DFT results

compound; symmetry; case; method; cell volume per atom [Å³ per atom]; experiment
orthorhombic Ca₄InGa₅Si₂ (calcium indium gallium silicide); Imm2, No. 44; -; DFT-PBEsol; 22.5; -
monoclinic BiInS₃ (bismuth indium sulfide); P2₁/m, No. 11; under biaxial strain of +1.6% in the (010) plane; PET-OMat-S (machine-learned potential); 27.2; -
orthorhombic GeSi₂; Imma, No. 74; -; DFT (r2SCAN); 20.9; -
tetragonal Co₂RuSi₂ (cobalt ruthenium silicide); I4/mmm, No. 139; -; DFT-PBEsol; 12.0; -
orthorhombic Ta₂NbSi (tantalum niobium silicide); Ama2, No. 40; -; PET-MAD-S 1.6 (machine-learned potential); 16.7; -
Cs3Au2Br; Immm; at 2 GPa; hybrid DFT (HSE06); 43.5; -
monoclinic SnZr₃S₈ (tin zirconium sulfide); C2/m, No. 12; -; rVV10; 23.3; -
hexagonal TiPdGe (titanium palladium germanide); P-62m, No. 189; -; DFT (r2SCAN); 15.5; volume = 15.52 Å³/atom (293 K, diffraction)